At the r2SCAN level, NaLiSc2Te4 (space group I-4) shows a lowest optical phonon at the zone centre (negative if imaginary) of 40.55 cm⁻¹. According to PBEsol, MgCd3ZnTe5 (space group R3m) has an elastic constant C13 of 27.98 GPa, an elastic constant C33 of 70.27 GPa, an elastic constant C44 of 12.48 GPa, a Poisson's ratio (Hill average) of 0.342, a longitudinal speed of sound in a polycrystal of 3.354 km/s and a transverse speed of sound in a polycrystal of 1.643 km/s. At the PBEsol level, Cd$_{2}$SrRbKS$_{4}$ (space group Cm, No. 8) shows a bulk modulus of 26 GPa. According to PBEsol, half-Heusler SnRhTa (biaxially strained by +4.5% in the (001) plane) has a theoretical smallest direct gap of 0.969 eV. At the Tersoff (force field) level, B3 zinc oxide (under uniaxial strain of +2.4% in the [001] direction) shows a volume of 12 Å³/atom. In the lab, unstrained ZnO (P63mc) shows a volume of 11.90 Å³/atom (293 K, diffraction). At the r2SCAN+SOC level, MoVSb$_{4}$ (space group Cm, No. 8) shows a volume of 21 Å³/atom. According to r2SCAN+D3(BJ), LaYGaSi (space group F-43m) has a volume of 24 Å³/atom. According to PBEsol, ordered Cs$_{0.5}$Na$_{0.5}$InO (space group Cm, No. 8) (remark: without LO-TO splitting) has a top optical phonon of 394 cm-1. According to HSE06, Ca2SiSe5 (space group Cm) (remark: doubtful) has a mean electron mass of 0.37 m_e. According to HSE06, AlZr$_{2}$C (space group C2/m, No. 12) has a theoretical band gap of 0.0 eV. According to PBEsol, IrTaSi (space group F-43m, No. 216) (biaxially strained by -1.5% in the (001) plane) (remark: without LO-TO splitting) has a top optical phonon of 303 cm-1. At the PET-OMat-S (machine-learned potential) level, Rh$_{5}$Mg (space group R32, No. 155) (biaxially strained by +1.2% in the (0001) plane) shows a volume of 15 Å³/atom.